DFT results

When monoclinic BaSr2MgTe4 (P2/m, No. 10) is calculated with WC, the volume is 35.1 Å³ per atom.
We ran TPSS on orthorhombic iridium diboride (Pmmn, No. 59) (P = 20 GPa) and found that its volume is 8.9 Å³ per atom.
When cubic Ti2Ru6C (Fm-3m, No. 225) is calculated with mBEEF, the volume is 13.0 Å³ per atom.
We ran GGA-PBEsol on tetragonal Cu5Al4 (I4/mmm, No. 139) and found that its volume is 12.9 Å³ per atom.
We ran GGA-PBEsol on La2NiVO6 (R-3) (at 3 GPa) and found that its volume is 11.3 Å³ per atom.
When MnFe8Ni3 (Pmmm) (at 10 GPa) is calculated with GGA-PBEsol, the volume is 10.6 Å³ per atom.
When hexagonal Zr5Sb4 (P63/mcm, No. 193) (biaxially strained by -3% in the (11-20) plane) is calculated with GGA-PBEsol, the volume is 20.9 Å³ per atom.
We ran PBEsol+D3(BJ) on trigonal BaSi2 (P-3m1) and found that its volume is 23.7 Å³ per atom. When BaSi2 (P-3m1) is measured, the volume is 25.20 Å³/atom (diffraction).